Calculated properties

With LDA, we obtain for Sb4SeS3Te2 [Pm, monoclinic] a cell volume per atom of 26 Å³ per atom. With PBE, we obtain for ZrSi2 [Fddd] a cell volume per atom of 17 Å³ per atom. Experimentally, ZrSi2 (Cmcm) has a volume of 16.79 Å³/atom (diffraction). With PET-OMAD-S (machine-learned potential), we obtain for Cd2ZnS3 [F222, orthorhombic] a cell volume per atom of 23 Å³ per atom. With LDA, we obtain for BaSr [Pm-3m, cubic] a cell volume per atom of 51 Å³ per atom.